Task: estimate the LDA (VWN) result for ZnIn2SnO6 (space group R3).
Answer: hole eff. mass (directional harmonic avg.) 1.915 m_e

Task: estimate the PBEsol result for Ba3SrAg4Se6 (space group Cm) (-1.5% biaxial strain in the (100) plane).
Answer: calculated E<sub>g</sub>^dir 0.990 eV

Task: estimate the LDA result for 2H-NbS<sub>2</sub> (uniaxial strain ∥ [11-20]: +1%).
Answer: softest optical mode frequency at q = 0 (negative if unstable) 41.61 cm^-1

Task: estimate the r2SCAN result for Rh<sub>4</sub>Pt<sub>3</sub>Ir (space group R-3m).
Answer: volume per atom 14.4 Å^3/atom

Task: estimate the TPSS result for AlB2-type MgB<sub>2</sub> (space group P6/mmm) (uniaxial strain ∥ [11-20]: +3%).
Answer: DOS within ~0.2 eV of E<sub>F</sub> 0.236 states/eV per atom and average band velocity magnitude at E<sub>F</sub> 8.189 10⁵ m/s

Q: What does r2SCAN give for Ca2Rh (space group I4/mmm)?
A: The phonon contribution to the basal-plane electrical resistivity at room temperature is 4.966 μΩ·cm, the 300 K lattice-scattering resistivity along c is 5.486 μΩ·cm, the e-ph coupling constant is 0.112 and the mean free path of electrons at room temperature is 30.36 nm.

Task: estimate the r2SCAN result for PtNa<sub>2</sub>Se<sub>2</sub> (space group Cmc2<sub>1</sub>) (under uniaxial strain of +2.4% in the [010] direction, other dimensions fixed) (remark: without LO-TO splitting).
Answer: highest optical phonon frequency at Γ 223 cm^-1

Task: estimate the MS-B86bl result for AlGeO<sub>3</sub> (space group P-31m).
Answer: E<sub>form</sub> -2.20 eV per atom

Task: estimate the r2SCAN result for Ag<sub>4</sub>SiGeSe<sub>6</sub> (space group Cm).
Answer: E<sub>form</sub> -0.25 eV per atom

Task: estimate the HSE06 result for AuCsSe (space group Cmcm).
Answer: E<sub>form</sub> -0.87 eV per atom

Q: What does r2SCAN+rVV10 give for NiSrF<sub>6</sub> (space group R-3m) ((11-20) biaxial strain, ε = -1.5%)?
A: The volume per atom is 11.6 Å^3/atom.
As measured, unstrained NiSrF6 (R-3m) has a volume of 12.02 Å³/atom (diffraction).

Q: What does PBEsol give for ZnBa (space group Pm-3m)?
A: The DOS within ~0.2 eV of E<sub>F</sub> is 0.757 states/eV per atom, the average band velocity magnitude at E<sub>F</sub> is 6.283 10⁵ m/s, the Drude ħω_p (rms average over x, y and z) is 5.107 eV and the ρ × λ (directional average) is 12.82 10⁻¹⁶ Ω m².

Task: estimate the HSE06 result for Al<sub>5</sub>N<sub>2</sub>As<sub>3</sub> (space group Imm2).
Answer: softest optical mode frequency at q = 0 (negative if unstable) 89.85 cm^-1

Q: What does PBEsol+DMFT give for TiHf<sub>2</sub>Mg<sub>2</sub> (space group I4/mmm)?
A: The largest lasting magnetic moment of any d shell in the paramagnetic regime is 0.080 Bohr magnetons, the maximum instantaneous local moment of a d shell is 1.623 Bohr magnetons and the quasiparticle mass enhancement 1/Z is 1.041.

Task: estimate the PBEsol result for Al<sub>2</sub>ZnZr (space group P4/mmm).
Answer: E<sub>form</sub> -0.50 eV per atom

Q: What does r2SCAN give for InGa5P5Sb (space group P3m1) (remark: without LO-TO splitting)?
A: The highest optical phonon frequency at Γ is 378 cm^-1.

Task: estimate the r2SCAN result for GaAg (space group P-6m2).
Answer: DOS within ~0.2 eV of E<sub>F</sub> 0.257 states/eV per atom and average band velocity magnitude at E<sub>F</sub> 11.48 10⁵ m/s

Q: What does PBEsol give for Al<sub>4</sub>HgAs<sub>4</sub>S (space group R3m) (remark: without LO-TO splitting)?
A: The highest optical phonon frequency at Γ is 451 cm^-1.

Task: estimate the HSE06+D3(BJ) result for La<sub>4</sub>Sb<sub>2</sub>S<sub>3</sub> (space group P-3m1).
Answer: calculated E<sub>g</sub> 0.67 eV

Q: What does PBEsol give for Co<sub>5</sub>Mn (space group P-62m) (remark: doubtful; without LO-TO splitting)?
A: The highest optical phonon frequency at Γ is 323 cm^-1.

Q: What does r2SCAN give for Pb<sub>5</sub>SSe<sub>4</sub> (space group I4/mmm)?
A: The calculated E<sub>g</sub> is 0.64 eV.

Q: What does BLYP give for PbTl<sub>2</sub>GeBr<sub>6</sub> (space group R3)?
A: The calculated E<sub>g</sub>^dir is 2.435 eV.

Q: What does HSE06 give for RhKCs<sub>2</sub>H<sub>6</sub> (space group Fm-3m) (remark: without LO-TO splitting)?
A: The highest optical phonon frequency at Γ is 1843 cm^-1.

Q: What does vdW-DF-cx give for Nb<sub>3</sub>VC<sub>2</sub>N<sub>2</sub> (space group P3m1)?
A: The DOS within ~0.2 eV of E<sub>F</sub> is 0.605 states/eV per atom.

Task: estimate the BEEF-vdW result for AgZr<sub>2</sub>Hf (space group P4/mmm).
Answer: E<sub>form</sub> -0.07 eV per atom

Task: estimate the PBE0-1/3 result for SiGe (space group P6<sub>3</sub>mc) ((10-10) biaxial strain, ε = +1%).
Answer: calculated E<sub>g</sub>^dir 2.375 eV, energy difference ΔE with respect to the unstrained lattice 2.753 meV/atom and average in-plane normal stress (+ tensile, − compressive) 2.053 GPa

Task: estimate the PBEsol result for ZnMg<sub>2</sub>O<sub>3</sub> (space group Immm).
Answer: E<sub>form</sub> -2.31 eV per atom

Q: What does r2SCAN give for delafossite PdCoO2 (space group R-3m) (+3.6% shear strain between [11-20] and [0001])?
A: The DOS within ~0.2 eV of E<sub>F</sub> is 0.129 states/eV per atom, the Drude ħω_p (rms average over x, y and z) is 3.752 eV, the ρ × λ (directional average) is 23.31 10⁻¹⁶ Ω m², the energy difference ΔE with respect to the unstrained lattice is 2.539 meV/atom and the shear stress σ<sub>s</sub> is 2.211 GPa.
Experimentally, unstrained PdCoO2 (R-3m) has a plasma energy of 4.13 eV (in the basal plane, Drude-Lorentz fit to infrared conductivity).

Task: estimate the r2SCAN result for Al<sub>4</sub>Ga<sub>2</sub>CuLa (space group P4/mmm).
Answer: DOS within ~0.2 eV of E<sub>F</sub> 0.227 states/eV per atom

Task: estimate the r2SCAN result for TaNbCo6 (space group Fm-3m) (+2% biaxial strain in the (110) plane).
Answer: volume per atom 12.0 Å^3/atom

Q: What does TPSS give for Sc<sub>2</sub>SeS (space group R3m)?
A: The volume per atom is 19.0 Å^3/atom.

Task: estimate the rVV10 result for Mg<sub>2</sub>Pb<sub>4</sub>S<sub>3</sub>Se<sub>3</sub> (space group C2/m) (remark: doubtful).
Answer: electron band mass 0.22 m_e